First-principles data

compound	symmetry	system	experiment	theory	remark	result
Sn2ZrNbO6	R3m	-	-	PBE	-	density of states within about 0.2 eV of the Fermi level 0.432 states/eV per atom
Cu2SeBr2	Pmmm	fixed Cu2SBr2 cell	-	r²SCAN+D4	-	density of states within about 0.2 eV of the Fermi level 0.780 states/eV per atom
Pd	Fm-3m	-	shear modulus = 43 GPa (polycrystal, 298 K, coarse-grained, ultrasonic), Young's modulus = 112 GPa, Poisson's ratio = 0.393 (polycrystal, static optical interferometry), longitudinal speed of sound = 4540 m/s (fcc, 293 K)	PBE	-	density of states within about 0.2 eV of the Fermi level 2.241 states/eV per atom; mean Fermi velocity 2.798 10⁵ m/s; shear modulus (Hill average) 45.78 GPa; Young's modulus (Hill average) 126.2 GPa; Poisson's ratio (Hill average) 0.378; longitudinal speed of sound in a polycrystal 4.518 km/s
Au	Fm-3m	-	shear modulus = 28 GPa (fcc, polycrystal), Young's modulus = 79 GPa (fcc), C11 = 192.3 GPa (fcc, 298 K), C12 = 163 GPa (single crystal, 300 K)	r²SCAN	-	density of states within about 0.2 eV of the Fermi level 0.270 states/eV per atom; mean Fermi velocity 14.27 10⁵ m/s; shear modulus (Hill average) 18.08 GPa; Young's modulus (Hill average) 52.19 GPa; elastic constant C11 168.6 GPa; elastic constant C12 147.3 GPa
niobium monophosphide (NbP)	Pnma	+3.6% (100) biaxial strain, out-of-plane dimension fixed	-	PBEsol	-	density of states within about 0.2 eV of the Fermi level 0.443 states/eV per atom; energy relative to the unstrained cell 46.88 meV/atom; mean in-plane stress, positive in tension 12.43 GPa
2H-metallic silver	-	-1% strain applied along the [0001] axis	-	SCC-DFTB (tight binding)	-	density of states within about 0.2 eV of the Fermi level 0.353 states/eV per atom; mean Fermi velocity 10.69 10⁵ m/s; energy relative to the unstrained cell 0.439 meV/atom; uniaxial stress, positive in tension -0.856 GPa
ordered Sn0.5Ge0.5	I-4m2	-	-	PBEsol	-	density of states within about 0.2 eV of the Fermi level 0.430 states/eV per atom; mean Fermi velocity 12.54 10⁵ m/s
RuMnGa2	P4/mmm	at 6 GPa	-	LDA	-	density of states within about 0.2 eV of the Fermi level 0.748 states/eV per atom; mean Fermi velocity 3.647 10⁵ m/s; spin polarisation near the Fermi level -51.20 %
C15 HfV2	Fd-3m	-	-	WC	-	density of states within about 0.2 eV of the Fermi level 2.163 states/eV per atom
NiTi2	Fm-3m	-	-	r²SCAN	-	density of states within about 0.2 eV of the Fermi level 1.589 states/eV per atom
Ag3Al5	P4/mmm	biaxially strained by +3% in the (001) plane	-	PBEsol	-	density of states within about 0.2 eV of the Fermi level 0.351 states/eV per atom; energy relative to the unstrained cell 14.77 meV/atom; mean in-plane stress, positive in tension 4.516 GPa
ordered Ta0.2Nb0.8N	P-6m2	-	-	PBE	-	density of states within about 0.2 eV of the Fermi level 0.102 states/eV per atom
tungsten monocarbide (WC)	R3m	biaxially strained by -1.2% in the (0001) plane	-	r²SCAN	-	density of states within about 0.2 eV of the Fermi level 0.375 states/eV per atom; mean Fermi velocity 4.767 10⁵ m/s
vanadium(IV) oxide (VO2)	P4_2/mnm	fixed NbO2 cell	-	PBE	-	density of states within about 0.2 eV of the Fermi level 0.627 states/eV per atom; spin polarisation near the Fermi level 99.12 %; largest spin moment on one atom 1.091 μB
ordered SnSe0.5Te1.5	Pm	fixed Pt2SeTe3 cell	-	PW91	-	density of states within about 0.2 eV of the Fermi level 0.441 states/eV per atom
ordered Ge0.25Si0.75C	Pmm2	-	-	r²SCAN+rVV10	-	density of states within about 0.2 eV of the Fermi level 0.161 states/eV per atom
beta-elemental tin	-	P = 2 GPa	-	PBE	-	density of states within about 0.2 eV of the Fermi level 0.446 states/eV per atom; mean Fermi velocity 13.25 10⁵ m/s; Drude plasma energy (mean over directions) 9.461 eV; Drude plasma energy (in the basal plane) 9.707 eV; Drude plasma energy (along c) 8.948 eV; resistivity times mean free path, ρλ (mean over directions) 8.084 10⁻¹⁶ Ω m²
L12 TaCo3	Pm-3m	at 1.5 GPa	-	PBEsol	-	density of states within about 0.2 eV of the Fermi level 0.980 states/eV per atom; mean Fermi velocity 2.542 10⁵ m/s; Drude plasma energy (mean over directions) 4.467 eV; resistivity times mean free path, ρλ (mean over directions) 9.269 10⁻¹⁶ Ω m²
Nb5CN4	P-6m2	P = 12 GPa	-	PBEsol	-	density of states within about 0.2 eV of the Fermi level 0.282 states/eV per atom
RuNbO4	Cmmm	-	-	LAK	-	density of states within about 0.2 eV of the Fermi level 0.421 states/eV per atom; spin polarisation near the Fermi level -73.93 %; largest spin moment on one atom 0.833 μB
Cr3Pb	Pm-3n	-	-	PBEsol	doubtful	density of states within about 0.2 eV of the Fermi level 1.052 states/eV per atom
Mn4Fe4CO	Pmmm	-	-	PBEsol	-	density of states within about 0.2 eV of the Fermi level 1.145 states/eV per atom; spin polarisation near the Fermi level -9.45 %; largest spin moment on one atom 2.906 μB
anti-CdI2-type dititanium monoxide	-	-	-	PBE	-	density of states within about 0.2 eV of the Fermi level 0.372 states/eV per atom
ordered In0.5Al0.5	Pm-3m	fixed InSn cell	-	PBE	-	density of states within about 0.2 eV of the Fermi level 0.535 states/eV per atom; mean Fermi velocity 12.30 10⁵ m/s